Task: estimate the DFT (LDA) result for SnSe2O6 [P21/c] (-1.2% biaxial strain in the (100) plane).
Answer: volume 13.9 Å^3/atom

Task: estimate the DFT-r2SCAN result for zinc-blende SiGe (+2% biaxial strain in the (110) plane).
Answer: total energy per atom referenced to zero strain 10.02 meV atom⁻¹ and mean in-plane stress σ∥ (positive = tensile) 3.756 GPa

Q: What does PBEsol+DMFT give for Ti2InN [R-3m]?
A: The largest long-lived d-shell local moment in the paramagnetic state is 0.136 Bohr magnetons, the maximum instantaneous local moment of a d shell is 1.562 Bohr magnetons and the quasiparticle mass enhancement is 1.235.

Task: estimate the rev-vdW-DF2 result for Ir2CdAl [Cmmm].
Answer: calculated energy gap 0.00 eV

Q: What does DFT-PBEsol give for CaPdBi2O6 [R3]?
A: The formation energy is -1.39 eV atom⁻¹.

Measurements on TaSi2 (P6422) find a volume of 14.47 Å³/atom (diffraction).
Task: estimate the DFT (LDA) result for TaSi2 [Cmcm].
Answer: volume 14.5 Å^3/atom

In experiments on GaN (P63mc), the band gap is 3.4 eV (bulk).
Q: What does TASK give for NaCl-type GaN?
A: The calculated energy gap is 1.72 eV.

Q: What does DFT-HSE06 give for MgCdPbZnSe4 [I-4] (+2% uniaxial strain along [110])?
A: The calculated minimum direct band gap is 2.820 eV.

Q: What does DFT-PBEsol give for LuSbO4 [C2/m]?
A: The lowest optical phonon frequency at Γ (imaginary shown as negative) is 78.18 cm-1, the ε∞ (isotropic average) is 3.833 and the n_avg (long-wavelength limit, mean over directions) is 1.958.

Q: What does DFT-r2SCAN give for Ca2AlAsO6 [Fm-3m]?
A: The density is 4.584 g cm⁻³, the avg. NN distance rNN is 1.979 angstrom, the lattice parameter a is 7.386 angstrom and the average Ca-site bond length (12 nearest neighbors) is 2.612 angstrom.

Task: estimate the DFT (LDA) result for Ag2CdGeS4 [I-42m] (on the lattice of Ag2CdSnS4) (remark: without LO-TO splitting).
Answer: highest phonon wavenumber at q = 0 (without LO–TO splitting) 335 cm-1

Task: estimate the PET-OMat-S (machine-learned potential) result for ZnFeSb [P4/nmm].
Answer: Hill shear modulus 56.10 GPa, Young's modulus (Voigt–Reuss–Hill average) 141.9 GPa, second-order elastic constant C11 188.0 GPa, second-order elastic constant C12 43.40 GPa, second-order elastic constant C13 59.03 GPa and second-order elastic constant C33 207.5 GPa